Computed values

crystal & space group & system & method & remark & result & measured \\
\hline
AuSO4 & I-4, #82 & - & r2SCAN meta-GGA & - & average volume per atom 13.3 Å^3/atom & AuSO4 (Pbca): volume 14.71 Å³/atom (diffraction) \\
AlAg3 & Pm-3m & - & PET-OMat-S (machine-learned potential) & - & Voigt–Reuss–Hill shear modulus 19.83 GPa; Hill Young's modulus E_H 55.60 GPa; c11 101.7 GPa; c12 90.50 GPa; c44 42.92 GPa; Hill-averaged Poisson ratio 0.402 & - \\
ScInN2 & P-3m1, #164 & ordered, space group P-3m1, 50% unlike pairs & DFT (PBEsol) & - & calculated band gap 1.06 eV & - \\
AuNi6Ir & P4/mmm, #123 & - & DFT (PBEsol) & - & average volume per atom 11.7 Å^3/atom & - \\
GaB3N3P & Imm2, #44 & - & rev-vdW-DF2 & - & lattice constant a 2.516 Å; b lattice parameter 9.517 Å; cell parameter along the c axis 10.13 Å; density 2.397 g/cc; mean nearest-neighbour distance 1.544 Å & - \\
C12H12CrO6 & R3, #146 & at 1.5 gigapascals & rVV10 & - & wavenumber of the lowest-lying optical phonon at the Brillouin zone centre (negative if imaginary) 81.59 cm^-1 & - \\
CdSnSe2 & - & ultrathin sheet & HSE06@PBE & doubtful & ionization potential 5.54 eV & - \\
La2S2HF & P-6m2 & - & r2SCAN meta-GGA & - & average volume per atom 19.0 Å^3/atom & - \\
WNi7 & Fm-3m & +0.8% uniaxial strain along [111] & HSE06 hybrid DFT & - & calculated band gap 0.00 eV & - \\
Tl8Al & I4/mmm & on the lattice of In8Al & HSE06 hybrid DFT & - & calculated band gap 0.00 eV & - \\
V2C & P-3m1 & - & r2SCAN meta-GGA & - & average volume per atom 10.8 Å^3/atom & V2C (Pbcn): volume 10.99 Å³/atom (diffraction) \\
Sc2TlRbTe4 & P-6m2, #187 & - & SevenNet-0 (machine-learned potential) & - & average volume per atom 33.5 Å^3/atom & - \\
PbSn2S3 & I4/mmm, #139 & using the Sn2HgS3 cell parameters & rVV10 & - & c44 16.22 GPa; Hill-averaged Poisson ratio 0.305 & - \\
Cu2TlBSe4 & Ama2 & - & r2SCAN meta-GGA & - & average DOS within approximately ±0.4 eV of the Fermi level 0.224 states/eV per atom & - \\
Sn4Mg2CN & P-3m1, #164 & - & PET-OMAD-S (machine-learned potential) & - & wavenumber of the lowest-lying optical phonon at the Brillouin zone centre (negative if imaginary) -133.5 cm^-1 & - \\
C12H8AgN5O3 & C2, #5 & - & r2SCAN+D3(BJ) & - & shortest bond length from H to its first coordination sphere 1.080 Å; longest H bond length in the first coordination shell 1.083 Å & - \\